[GGA-PBEsol] TaNi2B4 (space group Immm), at 1.5 GPa: atomic volume = 8.4 Å^3/atom
[GGA-PBEsol] Ag₅Ge (space group Amm2, no. 38): atomic volume = 16.8 Å^3/atom
[GGA-PBEsol] TiAg (space group Pm-3m, no. 221): atomic volume = 16.9 Å^3/atom; vs measured: TiAg (P4/mmm): volume 17.17 Å³/atom (diffraction)
[r²SCAN+D3(BJ)] CClAs (space group I4mm, no. 107), under 1.5 GPa pressure: atomic volume = 27.6 Å^3/atom
[HSE] Mg₂SnS₄ (space group I-42m, no. 121): atomic volume = 25.5 Å^3/atom
[LDA] Cs₆OSe₂ (space group P-3m1, no. 164): atomic volume = 34.2 Å^3/atom
[GGA-PBEsol] TiPo (space group P6₃/mmc, no. 194): atomic volume = 22.8 Å^3/atom; vs measured: volume 22.66 Å³/atom (diffraction)
[r²SCAN] CaCdO2 (space group P4/mmm): atomic volume = 13.5 Å^3/atom
[r²SCAN] cesium metaarsenite (space group P3₁21, no. 152): atomic volume = 22.5 Å^3/atom
[r²SCAN] TiAlMo₁₂ (space group P2/m, no. 10), under 3 GPa pressure: atomic volume = 15.4 Å^3/atom
[GGA-PBEsol] AgTlMnTe₂ (space group F222, no. 22), under 1.5 GPa pressure: atomic volume = 25.6 Å^3/atom
[HISS] ScNi₄Zn (space group F-43m, no. 216): atomic volume = 12.4 Å^3/atom
[WC] Sr2SnS3 (space group C2/c): atomic volume = 26.2 Å^3/atom
[GGA-PBEsol] indium bismuthide (space group P6₃/mmc, no. 194): atomic volume = 30.1 Å^3/atom; vs measured: InBi (P4/nmm): volume 29.88 Å³/atom (diffraction)
[r²SCAN] bismuth nickelate (space group Pm-3m, no. 221): atomic volume = 10.8 Å^3/atom
[MACE-MPA-0 (machine-learned potential)] KNaMnCl₆ (space group P312, no. 149): atomic volume = 31.3 Å^3/atom